Computed values

Task: estimate the DFT (PBEsol) result for N2Ta3 (R-3c, #167).
Answer: volume 12 Å³ per atom

Q: What does SCAN+rVV10 give for ordered Sn0.875Ge0.125 (I-42m, #121)?
A: The volume is 26 Å³ per atom.

As measured, MoN (P63mc) at ambient pressure has a volume of 10.01 Å³/atom (diffraction).
Task: estimate the PET-OMat-S (machine-learned potential) result for MoN (P63/mmc, #194) (at 1.5 GPa).
Answer: volume 10 Å³ per atom

Experiment gives Rh2SnV (I4/mmm) a volume of 15.04 Å³/atom (diffraction).
Task: estimate the DFT (PBEsol) result for Rh2SnV (I4/mmm, #139).
Answer: volume 15 Å³ per atom